Simulation summary

compound  space group  case  theory  remark  electron effective mass m* [m_e]  expt.
K2PtC2  P-3m1  +5.4% shear strain between [11-20] and [1-100]  PBE  -  0.25  -
ordered Sr₀.₅Ca₀.₅O  R3̄m  -  r²SCAN  -  0.54  -
α-Si₃N₄  -  +3% shear, axes [11̄00] and [0001]  GFN1-xTB (tight binding)  -  0.86  Si3N4 (amorphous): electron mass = 0.5 m_e (film, approximate value)
ordered Na₀.₅Li₁.₅Se  Cmme  -  PBEsol  -  0.58  -
CdInGaO₄  Imma  biaxially strained by -1.5% in the (100) plane  LDA  -  0.15  -
HfPbSi₄N₈  Pm  -  PBEsol  -  0.50  -
ordered Cd₀.₂Hg₀.₂Zn₀.₆S  R3m  biaxially strained by -1.5% in the (112̄0) plane  PBEsol  -  0.12  -
Ca₃SiSe  Imma  -  r²SCAN  -  0.55  -
Cs₂NaAuCl₆  I4/mmm  biaxially strained by +2.4% in the (110) plane  PBE+D3(BJ)  -  1.68  -
ordered Zr₀.₂₅Ti₀.₇₅O₂  C222  under biaxial strain of +2.4% in the (010) plane, other dimensions fixed  PBE  -  0.72  -
ordered Ba₁.₅Sr₀.₅ZrPbO₆  I4mm  -  PBEsol  -  0.22  -
AlB₂N₃  Amm2  -  rev-vdW-DF2  -  0.49  -
CsP₄F₁₃  I4̄  -  PBE  -  5.28  -
ordered AlTe₀.₂₅Se₀.₅S₀.₂₅  -  ultrathin sheet, +4% in-plane uniaxial strain perpendicular to the shortest lattice vector, other dimensions fixed  PBEsol  -  0.51  -
ordered ZrGe₀.₅Si₀.₅O₄  I4̄  ε_[100] = -3%, uniaxial  LDA  doubtful  1.57  -
Li₂CaSiO₄  I4̄2m  at a pressure of 7.5 GPa  PBEsol  -  0.51  -
wurtzite ZnO  P63mc  -  PW91  -  0.16  electron mass = 0.24 mₑ
thortveitite-type Zn₂V₂O₇  -  -  LDA  -  1.29  -
In₃Al₂BN₆  P3m1  -  LAK  -  0.18  -
Ag₃Cu₂Cl₅  C2/m  -  PBE+U  -  0.39  -
SiO₂  C2  biaxially strained by -0.75% in the (001) plane  PBE  -  0.58  SiO2 (amorphous): electron mass = 0.5 m_e (film, tunnelling effective mass, thermally grown thin oxide, Fowler-Nordheim tunnelling)
ordered Cd₀.₁₂₅Zn₀.₈₇₅Te  R3m  biaxially strained by -1% in the (0001) plane  PBE  -  0.08  -
Li₂TaSbO₆  R3  -  LDA  -  0.71  -
ZnCd2WN4  Pc  -  WC  -  0.75  -